{"formula": "Mg2AuZn", "sg": "Cmcm", "xc": "r2SCAN meta-GGA", "elastic tensor component C44 [GPa]": 15.2, "elastic tensor component C55 [GPa]": 39.2, "elastic tensor component C66 [GPa]": 38.5}
{"formula": "triclinic C16H20MnN6O8", "sg": "P-1", "xc": "r2SCAN+rVV10", "on-site magnetic moment m_Mn [Bohr magnetons]": 4.19}
{"formula": "CaLaPt2P2", "sg": "P-3m1", "xc": "r2SCAN meta-GGA", "unscreened intraband plasma energy [eV]": 3.94, "minimum unscreened plasma energy over polarizations [eV]": 0.81, "lowest bulk plasmon energy [eV]": 14.58, "plasmonic figure of merit −ε′/ε″ at 633 nm": 0.00, "solar absorptance of an opaque sample [%]": 51, "T_vis of a 10 nm film [%]": 49}
{"formula": "monoclinic CrPO4·H2O", "sg": "C2/c", "xc": "r2SCAN+U", "n-type DOS effective mass [m_e]": 7.7, "effective density of states in the conduction band at 300 K [per cm³]": 5.4e+20, "CB1–CB2 separation within the CBM spin channel [eV]": 0.57, "exchange splitting between the conduction band minima of the two spin channels [eV]": 1.04, "effective mass of holes [m_e]": 3.1, "hole density-of-states effective mass [m_e]": 5.7}
{"formula": "trigonal Ca1 Cr1 F6 K1", "sg": "P-31c", "xc": "r2SCAN+U", "on-site magnetic moment m_Cr [Bohr magnetons]": 2.41}
{"formula": "rhombohedral Cs2 In1 O12 W3", "sg": "R-3m", "xc": "r2SCAN meta-GGA", "volume [A^3/atom]": 15.9}
{"formula": "monoclinic Co2 In5 Mg4", "sg": "P2/m", "xc": "r2SCAN meta-GGA", "N_3d(E_F) of Co in states/(eV·Co atom)": 0.62, "N_5s(E_F) of In in states/(eV·In atom)": 0.074, "N_5p(E_F) of In in states/(eV·In atom)": 0.41}
{"formula": "tetragonal B2 Ni1 Ru5 Sc2", "sg": "P4/mbm", "xc": "r2SCAN meta-GGA", "average QTAIM atomic volume of Sc [Å^3]": 9.5, "average QTAIM atomic volume of Ni [Å^3]": 11.6, "average QTAIM atomic volume of Ru [Å^3]": 16.2, "average QTAIM atomic volume of B [Å^3]": 7.8}
{"formula": "orthorhombic Cu2 O3 Si1", "sg": "Cmc21", "xc": "r2SCAN shifted to the HSE06 gap", "n_a(589 nm)": 1.90, "real part of the refractive index for E ∥ b at 589 nm": 2.09, "index of refraction for c-polarized light (589 nm)": 2.07}
{"formula": "Ta2Sn", "sg": "I4/mmm", "xc": "r2SCAN meta-GGA", "N_5d(E_F) of Ta in states/(eV·Ta atom)": 0.49, "N_5s(E_F) of Sn in states/(eV·Sn atom)": 0.016, "N_5p(E_F) of Sn in states/(eV·Sn atom)": 0.062}
{"formula": "tetragonal Bi4 Ca8 H2 O1", "sg": "I4/mmm", "xc": "r2SCAN shifted to the HSE06 gap with spin–orbit coupling", "ordinary refractive index at 589 nm": 3.71, "index of refraction for c-polarized light (589 nm)": 3.67}
{"formula": "La3Au4In4", "sg": "Immm", "xc": "r2SCAN meta-GGA", "average QTAIM atomic volume of La [Å^3]": 23.4, "average QTAIM atomic volume of Au [Å^3]": 28.6, "average QTAIM atomic volume of In [Å^3]": 21.8}
{"formula": "orthorhombic Gd1 O9 Ta3", "sg": "Pnma", "xc": "r2SCAN meta-GGA", "n-type DOS effective mass [m_e]": 3.3, "effective density of states in the conduction band at 300 K [per cm³]": 1.5e+20, "CB1–CB2 separation within the CBM spin channel [eV]": 0.00, "effective mass of holes [m_e]": 2.4, "hole density-of-states effective mass [m_e]": 2.1, "effective density of states in the valence band at 300 K [per cm³]": 7.8e+19}
{"formula": "monoclinic Cr2 Mg2 O7", "sg": "C2/m", "xc": "r2SCAN+U", "absolute value of the nuclear quadrupole coupling constant of chromium [MHz]": 2.64, "highest ν_NQR(Cr) [MHz]": 1.40}
{"formula": "orthorhombic O5 Ta1 U1", "sg": "P2221", "xc": "r2SCAN+U", "m_h* (∥ a) [m_e]": 11, "m_h* (∥ c) [m_e]": 15}
{"formula": "rhombohedral Cu1 In1 S2", "sg": "R3m", "xc": "r2SCAN meta-GGA", "shear modulus [GPa]": 22.9, "Young's modulus E [GPa]": 61.6, "Poisson's ratio": 0.35, "density ρ [g/cm³]": 4.74, "incompressibility K [GPa]": 67.5, "universal anisotropy index A^U": 1.5, "experiment": "Cu1 In1 S2 (I-42d): bulk modulus = 75 GPa; Cu1 In1 S2 (chalcopyrite, I-42d): density = 4.75 g/cm³"}
{"formula": "tetragonal Cs2 F4 O2 Os1", "sg": "I4/mmm", "xc": "r2SCAN meta-GGA", "average QTAIM atomic volume of Cs [Å^3]": 35.2, "average QTAIM atomic volume of Os [Å^3]": 10.2, "average QTAIM atomic volume of O [Å^3]": 17.4, "average QTAIM atomic volume of F [Å^3]": 16.0}
{"formula": "rhombohedral Sc1 Se3 Y1", "sg": "R3c", "xc": "r2SCAN+rVV10", "electron effective mass [m_e]": 1.80}
{"formula": "La2AuO4", "sg": "I4/mmm", "xc": "r2SCAN meta-GGA", "electric field gradient V_zz at La [×10²¹ V/m²]": 5.66, "lanthanum electric field gradient (EFG) asymmetry parameter": 0.00, "absolute value of the nuclear quadrupole coupling constant of lanthanum [MHz]": 28.2, "highest ν_NQR(La) [MHz]": 6.04}
{"formula": "monoclinic Ac1 Be1 F6 K1", "sg": "P21/m", "xc": "HSE06 hybrid DFT", "calculated VBM–CBM gap [eV]": 9.16}
{"formula": "monoclinic C8H12HgN2S2", "sg": "C2/c", "xc": "r2SCAN+rVV10", "elastic tensor component C11 [GPa]": 20.7, "elastic tensor component C12 [GPa]": 11.2, "elastic tensor component C13 [GPa]": 16.9, "elastic tensor component C22 [GPa]": 31.4, "elastic tensor component C23 [GPa]": 7.7, "elastic tensor component C33 [GPa]": 23.3}
{"formula": "monoclinic K2 Mo2 O7", "sg": "C2/m", "xc": "r2SCAN meta-GGA", "calculated smallest direct gap [eV]": 4.49}
{"formula": "orthorhombic Ca1 Pd1 Pt1 Sr1", "sg": "Amm2", "xc": "r2SCAN meta-GGA", "remark": "metallic, and in good metals electrons carry most of the heat", "K/μ": 2.14, "longitudinal acoustic velocity [km/s]": 3.47, "transverse sound velocity [km/s]": 1.86, "average sound velocity [km/s]": 2.08, "Debye temperature (Θ_D) [K]": 212, "κ_L,min [W/mK]": 0.47}
{"formula": "monoclinic Ba1 F7 Fe1 Zn1", "sg": "P21/c", "xc": "r2SCAN+U", "θ_CW [K]": -3.6}
{"formula": "monoclinic C6H8ClN3O2", "sg": "P21/c", "xc": "r2SCAN+rVV10", "n-type DOS effective mass [m_e]": 15, "effective density of states in the conduction band at 300 K [per cm³]": 1.4e+21, "energy separation to the next conduction band [eV]": 0.00, "effective mass of holes [m_e]": 6.0, "hole density-of-states effective mass [m_e]": 5.8, "effective density of states in the valence band at 300 K [per cm³]": 3.5e+20}
{"formula": "hexagonal Ga3 Ni1 Ru2 Sc3", "sg": "P-62m", "xc": "r2SCAN meta-GGA", "Sc 3d electron count per atom (filled states)": 1.8, "mean energy of the filled scandium 3d states measured from the Fermi level [eV]": -2.08, "Ni 3d electron count per atom (filled states)": 8.9, "mean energy of the filled nickel 3d states measured from the Fermi level [eV]": -1.99, "Ru 4d electron count per atom (filled states)": 7.6, "mean energy of the filled ruthenium 4d states measured from the Fermi level [eV]": -2.06}
{"formula": "trigonal F6 Li1 Pd1 Rh1", "sg": "P-31c", "xc": "r2SCAN meta-GGA", "mean net atomic charge of Li from Bader analysis [e]": 0.92, "mean net atomic charge of Pd from Bader analysis [e]": 1.36, "mean net atomic charge of Rh from Bader analysis [e]": 1.69, "mean net atomic charge of F from Bader analysis [e]": -0.66}
{"formula": "cubic Fe4 Ru1 Sc1", "sg": "F-43m", "xc": "r2SCAN meta-GGA", "average QTAIM atomic volume of Sc [Å^3]": 10.0, "average QTAIM atomic volume of Fe [Å^3]": 13.0, "average QTAIM atomic volume of Ru [Å^3]": 19.9}
{"formula": "orthorhombic Fe1 Pd5 Pt6", "sg": "Immm", "xc": "r2SCAN meta-GGA", "calculated VBM–CBM gap [eV]": 0.00}
{"formula": "monoclinic Co1 O6 Rh1 Sr3", "sg": "C2/c", "xc": "HSE06 hybrid DFT", "max. abs. magnetic moment per Co atom (within atomic spheres) [Bohr magnetons]": 2.66, "max. abs. magnetic moment per Rh atom (within atomic spheres) [Bohr magnetons]": 0.57}
{"formula": "tetragonal Ba2 Pt4 Sn3 Y1", "sg": "P-4m2", "xc": "r2SCAN meta-GGA", "ε_2 at 3 eV excluding the intraband (Drude) term": 9.0, "ε_2 at 5 eV excluding the intraband (Drude) term": 6.2}
{"formula": "monoclinic Ba2 S6 Tl3 U1", "sg": "C2/m", "xc": "HSE06 hybrid DFT", "calculated VBM–CBM gap [eV]": 2.35}